| crystal | symmetry | case | method | remark | result | experiment |
|---|---|---|---|---|---|---|
| vacancy-ordered double perovskite Rb2SnBr6 | Fm-3m | - | optB88-vdW | - | calculated VBM–CBM gap 0.89 eV | - |
| antifluorite magnesium silicide | - | - | r²SCAN | - | longitudinal sound velocity 7.95 km/s; shear wave velocity 5.06 km/s; Debye temperature 598 K | Debye temperature 578 K (from elastic constants, from measured elastic constants) |
| La3LuSe6 | Pnnm, orthorhombic | r2SCAN+rVV10 optimized structure | G0W0 from PBE | - | calculated minimum direct energy gap 1.28 eV | band gap 1.26 eV (powder, diffuse reflectance) |
| lanthanum oxybromide | P4/nmm, tetragonal | - | r²SCANh | - | calculated VBM–CBM gap 5.17 eV | band gap 5.35 eV (powder, diffuse reflectance) |
| kyawthuite (BiSbO4) | C2/c | - | PBE+D3 | of the electrons alone, at long wavelengths | index of refraction 2.37; refractive index anisotropy (Δn) 0.123 | - |
| chalcopyrite silver aluminum selenide | - | - | BLYP | - | E_f -0.76 eV per atom | - |
| zinc aluminate spinel | - | - | r²SCAN+D4 | - | mean atomic volume 9.3 Å3/atom | volume 9.44 Å³/atom (diffraction) |
| vanadium(III) oxychloride | Pmmn, orthorhombic | - | r²SCAN | - | mean atomic volume 16.9 Å3/atom | volume 16.44 Å³/atom (diffraction) |
| β-KBiSe2 | - | - | r²SCAN+rVV10 | - | E_f -0.93 eV per atom | - |
| Li2CdGeS4 | Pmn2_1, orthorhombic | - | r²SCANh | - | E_f -1.03 eV per atom | - |
| ZrSnS3 | Pnma, orthorhombic | - | HSE06 | - | maximum Gamma-point phonon wavenumber with the LO-TO correction 342 1/cm | - |
| Pd2ZrGa | Fm-3m | - | r²SCAN+D4 | - | mean atomic volume 16.4 Å3/atom | - |
| cubic trivanadium silicide | - | - | LAK | - | mean atomic volume 13.3 Å3/atom | volume 13.15 Å³/atom (diffraction) |
| FeB-type MnB | Pnma | - | LAK | - | E_f -0.29 eV per atom | formation enthalpy -75.31 kJ/mol (298 K) |
| chalcopyrite AgGaS2 | I-42d | - | revPBE | - | high-frequency dielectric constant 7.03 | electronic permittivity 5.7 (optical reflectivity) |
| cubic yttrium oxide | - | - | HSE06 | - | stiffness matrix element C33 226 GPa; stiffness matrix element C44 76.4 GPa; stiffness matrix element C66 76.4 GPa | C44 67 GPa (cubic, single crystal, 298 K) |